{"compound": "ordered CdSe0.5S0.5", "space_group": "P-4m2", "method": "PBEsol", "average volume per atom [A^3/atom]": 26}
{"compound": "chalcopyrite GeP2Zn", "experimental value": "volume 20.05 Å³/atom (diffraction)", "method": "PBE", "average volume per atom [A^3/atom]": 21}
{"compound": "Si4TaW", "space_group": "Cmmm", "method": "SevenNet-0 (machine-learned potential)", "average volume per atom [A^3/atom]": 14}
{"compound": "ordered Na0.5Li0.5Cl", "space_group": "P4/mmm", "method": "PBE", "average volume per atom [A^3/atom]": 21}
{"compound": "zinc-blende ZnSe", "space_group": "F-43m", "experimental value": "volume 22.55 Å³/atom (diffraction)", "method": "r2SCAN", "average volume per atom [A^3/atom]": 23}
{"compound": "AlAs6Ga3In2", "space_group": "Cm", "method": "PBE+D3(BJ)", "average volume per atom [A^3/atom]": 25}
{"compound": "AgAsSr", "space_group": "P63/mmc", "experimental value": "volume 24.55 Å³/atom (diffraction)", "method": "LDA", "average volume per atom [A^3/atom]": 23}
{"compound": "BeCo", "space_group": "Pm-3m", "experimental value": "volume 8.85 Å³/atom (diffraction)", "method": "PBE", "average volume per atom [A^3/atom]": 9}
{"compound": "LaPd2Ge2", "space_group": "I4/mmm", "method": "PBEsol", "average volume per atom [A^3/atom]": 19}
{"compound": "GeN2OSi", "space_group": "Cc", "method": "PBE", "average volume per atom [A^3/atom]": 13}
{"compound": "Zr3HfCr2N6", "space_group": "P-62m", "method": "MACE-MPA-0 (machine-learned potential)", "average volume per atom [A^3/atom]": 11}
{"compound": "rock-salt NSc", "space_group": "Fm-3m", "experimental value": "volume 11.39 Å³/atom (diffraction)", "method": "PBEsol", "average volume per atom [A^3/atom]": 11}
{"compound": "ordered Zr0.25Ti0.75S2", "space_group": "Cm", "method": "SevenNet-0+D3(BJ) (machine-learned potential)", "average volume per atom [A^3/atom]": 20}
{"compound": "LiNaS", "space_group": "F-43m", "method": "LAK", "average volume per atom [A^3/atom]": 19}
{"compound": "S2SeTe3Zn6", "space_group": "P31m", "method": "Stillinger-Weber (force field)", "average volume per atom [A^3/atom]": 25}
{"compound": "orthorhombic CoTe2", "experimental value": "volume 21.60 Å³/atom (diffraction)", "method": "PBE", "average volume per atom [A^3/atom]": 22}
{"compound": "wurtzite OZn", "space_group": "P63mc", "experimental value": "volume 11.90 Å³/atom (298 K, diffraction)", "method": "PBEsol", "average volume per atom [A^3/atom]": 12}
{"compound": "GeSi7", "space_group": "Cm", "method": "PET-OMat-S (machine-learned potential)", "average volume per atom [A^3/atom]": 21}
{"compound": "cubic CTi", "experimental value": "volume 10.13 Å³/atom (diffraction)", "method": "MACE-MPA-0 (machine-learned potential)", "average volume per atom [A^3/atom]": 10}
{"compound": "diamond cubic Sn", "experimental value": "volume 34.19 Å³/atom (diffraction)", "method": "MACE-MPA-0 (machine-learned potential)", "average volume per atom [A^3/atom]": 36}
{"compound": "BaBiCl8La", "space_group": "C2", "method": "PBEsol", "average volume per atom [A^3/atom]": 26}
{"compound": "orthorhombic PtSi", "space_group": "Pnma", "experimental value": "volume 14.79 Å³/atom (diffraction)", "method": "PET-OMAD-S (machine-learned potential)", "average volume per atom [A^3/atom]": 15}
{"compound": "orthorhombic CsPbBr3", "space_group": "Pnma", "experimental value": "volume 39.83 Å³/atom (diffraction)", "method": "PET-MAD-S 1.6 (machine-learned potential)", "average volume per atom [A^3/atom]": 38}
{"compound": "ordered Sn0.5Si4.5C", "space_group": "P3", "method": "MACE-MPA-0 (machine-learned potential)", "average volume per atom [A^3/atom]": 18}